Within PBEsol, LiLa2AuO2Te2 (P-4m2, #115) is found to have an atomic volume of 21 Å³ per atom.

Within r2SCAN, wolframite-type manganese molybdate is found to have an atomic volume of 11 Å³ per atom. Experimentally, MnMoO4 (C2/m) has a volume of 14.23 Å³/atom (diffraction).

ZrPd2Ga (P6_3/mmc, #194) was studied in PET-OMAD-S (machine-learned potential), where its atomic volume equals 17 Å³ per atom.

Ge4SeSTe2 (Pm) (2 + 2 superlattice) was studied in r²SCAN+rVV10, where its atomic volume equals 26 Å³ per atom.

Ni4In3Sn3 (P2/m, #10) (1 + 1 superlattice) was studied in HISS, where its atomic volume equals 17 Å³ per atom.

Within r2SCAN, V3Mo3Si2 (R32, #155) (1 + 1 superlattice) is found to have an atomic volume of 14 Å³ per atom.

Pd2AgSn (Fm-3m, #225) was studied in r2SCAN, where its atomic volume equals 17 Å³ per atom.

Within PBEsol, BaSrCd2Sb4 (P4/nmm, #129) (2 + 2 superlattice) is found to have an atomic volume of 29 Å³ per atom.

Pd2AuSn (Fm-3m) was studied in vdW-DF3-opt2, where its atomic volume equals 17 Å³ per atom.

Within PBEsol, Zr2CuAsP (P3m1, #156) (4 + 4 superlattice) is found to have an atomic volume of 17 Å³ per atom.

SnGeO4 (I-4m2, #119) was studied in HSE06, where its atomic volume equals 12 Å³ per atom.

CuBS2 (I-42d) was studied in PBEsol, where its atomic volume equals 14 Å³ per atom.